Simulation summary

DFT (LDA) run on Mn₅SeTe₄ (I4̄m2), spin-polarized, FM finished: calculated band gap = 0.0 eV
hybrid DFT (HSE06) run on Cr₄Zn₂CS (P3̄m1) (remark: not the ground state; doubtful: the cell isn't fully relaxed) finished: calculated band gap = 0.0 eV
HSE03 run on TaSiGe (P3112), -0.8% uniaxial strain along [0001] finished: density of states within about 0.2 eV of the Fermi level = 0.297 states/eV per atom, energy relative to the unstrained cell = 1.350 meV/atom, uniaxial stress, positive in tension = -3.698 GPa
DFT (PBEsol) run on ZnSc₄As₄S (R3m), -1.5% strain applied along the [112̄0] axis finished: volume = 26 Å³/atom
DFT (PBEsol) run on In₃Al₂BAs₆ (P3m1) finished: energy of formation = -0.1 eV/atom
DFT (r2SCAN) run on KYNiCl₆ (P312) finished: calculated band gap = 2.8 eV
SevenNet-l3i5 (machine-learned potential) run on AlB2-type zirconium boride, +2% strain applied along the [0001] axis finished: volume = 10 Å³/atom; vs observed: unstrained ZrB2 (P6/mmm): volume = 10.18 Å³/atom (diffraction)
SCAN run on CaMg3La2Ir4 (C222) (remark: doubtful: it includes the strain energy of another functional's geometry) finished: energy of formation = -0.5 eV/atom